Computed values

Q: What does evGW0@r2SCAN give for NaLi3B2F10 (space group C2/m)?
A: The theoretical band gap is 12.6 eV.

Task: estimate the PBEsol result for LiCsSe (space group P-6m2, No. 187) (remark: without LO-TO splitting).
Answer: top optical phonon 333 cm⁻¹

Task: estimate the PBEsol result for VLi2KO4 (space group I-42m, No. 121).
Answer: shear modulus (Hill average) 29.36 GPa, Young's modulus (Hill average) 74.97 GPa, elastic constant C11 112.4 GPa, elastic constant C12 47.84 GPa and elastic constant C13 33.28 GPa

Experiment gives VB2 (P6/mmm) a volume of 7.82 Å³/atom (diffraction).
Task: estimate the HSE12s result for hexagonal vanadium diboride.
Answer: volume 8 Å³ per atom

Task: estimate the PET-OMAD-S (machine-learned potential) result for AgTi6Te2 (space group P-62m, No. 189) (remark: without LO-TO splitting).
Answer: top optical phonon 281 cm⁻¹

Measurements on unstrained MnGa2Se4 (I-4) find a volume of 24.76 Å³/atom (diffraction).
Q: What does r2SCAN give for MnGa2Se4 (space group I-4) (-3.6% biaxial strain in the (001) plane)?
A: The volume is 24 Å³ per atom.

Q: What does PBEsol give for W2RuPt (space group P4/mmm)?
A: The resistivity at 300 K is 11 μΩ cm.

Task: estimate the PBEsol result for TaTiGe (space group Pmmn, No. 59).
Answer: volume 17 Å³ per atom